Calculated properties

Calculations on Cs2MoOF5 in #107 (-1.2% (001) biaxial strain) with PBEsol yield a net magnetization of 0.11 Bohr magnetons per atom.
With r²SCAN+SOC, we obtain for EuAgSeF in P4/nmm a net magnetization of 1.74 Bohr magnetons per atom.
With r2SCAN, we obtain for Ba2CuTeO6 in #139 a net magnetization of 0.10 Bohr magnetons per atom.
With HSE06, we obtain for full-Heusler Co2FeAl (under uniaxial strain of -2.4% in the [001] direction) a net magnetization of 1.26 Bohr magnetons per atom. Experiment gives unstrained Co2FeAl (Fm-3m) a saturation moment per atom of 1.35 μB (polycrystal, 4.2 K, SQUID magnetometry).
Calculations on V2TiMoS8 in #25 with optB86b-vdW yield a net magnetization of 0.10 Bohr magnetons per atom.
With LDA, we obtain for Fe3PbSb2 in #187 a net magnetization of 1.23 Bohr magnetons per atom.
Calculations on MgCd2CuO4 in #160 with PBEsol yield a net magnetization of 0.09 Bohr magnetons per atom.
With WC, we obtain for TiPtAl2 in #225 a net magnetization of 0.53 Bohr magnetons per atom.
With rev-vdW-DF2+SOC, we obtain for Sr2Mn2SnGe in Imma (remark: not the ground state) a net magnetization of 1.18 Bohr magnetons per atom.
With r²SCAN+D3(BJ), we obtain for VSe2 in P63/mmc (on the lattice of VS2) a net magnetization of 0.31 Bohr magnetons per atom.
Calculations on BaNiZnCl6 in #149 with PBEsol+SOC yield a net magnetization of 0.22 Bohr magnetons per atom.
Calculations on Cu2AlGa3O8 in #166 with r2SCAN yield a net magnetization of 0.14 Bohr magnetons per atom.
Calculations on Rh3CoGa2 in P-3m1 with HSE06 yield a net magnetization of 0.46 Bohr magnetons per atom.
Calculations on Cu2MnTiS2Se2 in #42 with r2SCAN (remark: not the ground state) yield a net magnetization of 0.62 Bohr magnetons per atom.
Calculations on Co2Si in #225 with HSE06 yield a net magnetization of 0.42 Bohr magnetons per atom.
With r²SCAN+rVV10, we obtain for WVTe4 in #38 a net magnetization of 0.17 Bohr magnetons per atom.